r2SCAN run on PbCu2O4 (space group I41/a) finished: largest atomic moment = 0.58 μB, size of the spin polarisation at Fermi level = 0.0 %
r2SCAN run on Cd1 F7 Rb1 Zr1 (space group Cmcm) finished: density = 4.34 g/cm³, energy above competing phases = 2 meV/atom, cohesive energy = 4.80 eV/atom
r²SCAN+rVV10 run on calcium metavanadate (space group C2/m) finished: formation energy = -2.9 eV per atom [lab value: formation enthalpy -2329 kJ/mol (298 K, Kubaschewski's thermochemical tables)]
r2SCAN run on Ca2 Li1 Os3 (space group R-3m) finished: formation energy = 0.0 eV per atom